First-principles data

WTaN₂ (P3̄m1) by SevenNet-0 (machine-learned potential) => cell volume per atom 11 Å³/atom
Ti₂TaAlC₂ (P6₃/mmc) by PBEsol => cell volume per atom 13 Å³/atom
WMnZn (Ama2) by RPBE => cell volume per atom 14 Å³/atom
silicon(IV) selenide (P6₂22) by PBEsol => cell volume per atom 31 Å³/atom; vs observed: SiSe2 (Ibam): volume = 28.28 Å³/atom (diffraction)